Simulation summary

| compound | space group | system | theory | remark | result | measured |
|---|---|---|---|---|---|---|
| NiO | R-3m | Cu_Ni, site fraction 1/14 | PBEsol | - | lattice constant a 2.924 Å; lattice constant c 7.108 Å; mean distance from the doped site to its 6 nearest neighbours 2.123 Å; change in volume per atom 0.303 % | - |
| zinc-blende Si0.5Ge0.5 | F-43m | (110) surface plane, 15.7 Å thick hydrogen-passivated film | HSE06@PBE | - | ionization potential 4.72 eV | - |
| CdGePAs | R3m | (11-20) surface plane, film thickness 4.1 Å | PBE | - | electron affinity 4.30 eV | - |
| PtNiSi2 | P4mm | (110) surface plane, film thickness 6.9 Å | PBEsol | - | surface energy 1.00 J/m2 | - |
| Ga2PSb | - | (11-20) film, about 8 Å thick ({110} on the underlying cubic axes), with As for the outermost Sb | HSE06 | - | ionization potential 5.40 eV | - |
| Hg9Zn9PS17 | P31m | - | r2SCAN | - | lattice constant a 6.868 Å; lattice constant c 19.91 Å | - |
| LaYNb2O8 | C2 | Vac_Nb (q = 0) (site 1 of 2), 24-atom simulation cell | PBE | - | net spin moment of the cell 5 μB; largest spin moment on one atom 0.922 μB | - |
| ordered SnS0.25Se1.75 | Pm | S_Sn (q = 0) (site 3 of 4), vs. pure elements, 24 atoms/cell | optB88-vdW | doubtful: it includes the strain energy of another functional's geometry | formation energy 2.10 eV | - |
| TaSiC2 | P3m1 | - | PBEsol | - | lattice constant a 3.191 Å; lattice constant c 16.46 Å | - |
| 4H-Ge | P63/mmc | under -3% of biaxial strain in the (0001) plane | PBE | - | lattice constant a 3.951 Å; lattice constant c 13.49 Å | unstrained Ge (4-layer polytype, P63/mmc): a = 3.99, c = 13.107 Å (powder X-ray diffraction refinement) |
| TiCoNiSi6 | P3m1 | Cu_Si (next to 3 Co, 6 Si and 1 Ti), site fraction 1/24 | PBE | - | lattice constant a 3.687 Å; lattice constant c 10.92 Å; mean distance from the doped site to its 10 nearest neighbours 2.602 Å; change in volume per atom 0.212 % | - |
| RbCd3HgAs3 | Pmm2 | - | PBE | - | density 6.241 g/cm³; mean distance to the nearest neighbour 2.894 Å; lattice constant a 4.590 Å; lattice constant b 4.601 Å; lattice constant c 10.69 Å; mean distance from Hg to its 5 nearest neighbours 2.934 Å | - |
| ordered Ga0.5Al0.5As0.5Sb0.5 | Pmm2 | Ga_Al (q = 0), vs. pure elements, 32 atoms/cell | PBE+D3(BJ) | doubtful: it includes the strain energy of another functional's geometry | formation energy 0.06 eV | - |
| AgAu2In | F222 | - | PBEsol | - | volume 17.8 Å³/atom | - |
| Rb2SbCl6 | Fm-3m | - | r2SCAN | - | lattice constant a 10.21 Å | a = 10.14 Å (293 K, diffraction) |
| Hf2Nb3CN4 | Cm | - | PBE | - | volume 11.5 Å³/atom | - |